Compound	Space group	System	Method	Result	experiment
AlRuBi2O6	R-3	-	MACE-MPA-0 (machine-learned potential)	mean atomic volume 12.1 Å3/atom	-
NiSb2	Pnnm	-1.5% biaxial strain in the (010) plane	PBE	mean atomic volume 21.1 Å3/atom	unstrained NiSb2 (Pnnm): volume 19.00 Å³/atom (diffraction)
TiSSe	P-3m1	-	rev-vdW-DF2	elastic modulus C33 44.99 GPa; elastic modulus C44 17.07 GPa; Poisson's ratio (Voigt–Reuss–Hill average) 0.206	-
FePd3	Pm-3m	on the lattice of Ni3Fe	PBEsol	D(E) averaged from about 0.2 eV below to about 0.2 eV above E_F 0.984 states/eV per atom; Fermi velocity averaged over the Fermi surface 3.073 10⁵ m/s; spin polarisation in the vicinity of the Fermi level -51.87 %; Hill-averaged shear modulus G_H 203.2 GPa; VRH-averaged elastic modulus E 554.5 GPa; elastic modulus C11 827.3 GPa	-
OsK2Cl5Br	I4mm	+1.5% biaxial strain in the (001) plane	PBE	net magnetic moment μ 0.22 μB per atom	-
Pb3Se2Te	Immm	-1.6% uniaxial strain along [010]	PBE	a 4.479 Å; unit cell dimension b 6.257 Å; cell length c 13.45 Å; mass density 7.990 g cm⁻³; mean nearest-neighbour distance 3.112 Å; shortest Pb–X distance (X in the first shell) 3.103 Å	-
oldhamite (CaS)	-	-	PBE	mean atomic volume 23.3 Å3/atom	volume 23.03 Å³/atom (diffraction)
HfSrO3	P4/mbm	+1.5% uniaxial strain along [110], other dimensions held	r²SCAN	mean nearest-neighbour distance 2.190 Å; shortest Sr–X distance (X in the first shell) 2.654 Å; maximum first-shell Sr–neighbour separation r_max 2.891 Å	-
Sr2Cs5As3	I4/mmm	-	MACE-MPA-0 (machine-learned potential)	compression modulus 17 GPa	-
Ga2InAs3	Imm2	+0.5% biaxial strain in the (010) plane	PBEsol	strain energy per atom 0.501 meV atom⁻¹; mean in-plane stress σ_∥ (positive = tensile) 0.641 GPa	-
In6P5As	Cm	-	GFN1-xTB (tight binding)	mean atomic volume 26.8 Å3/atom	-
TiP	Fm-3m	started as rocksalt	LDA	D(E) averaged from about 0.4 eV below to about 0.4 eV above E_F 0.597 states/eV per atom; E − E(P63/mmc) -56.24 meV atom⁻¹	-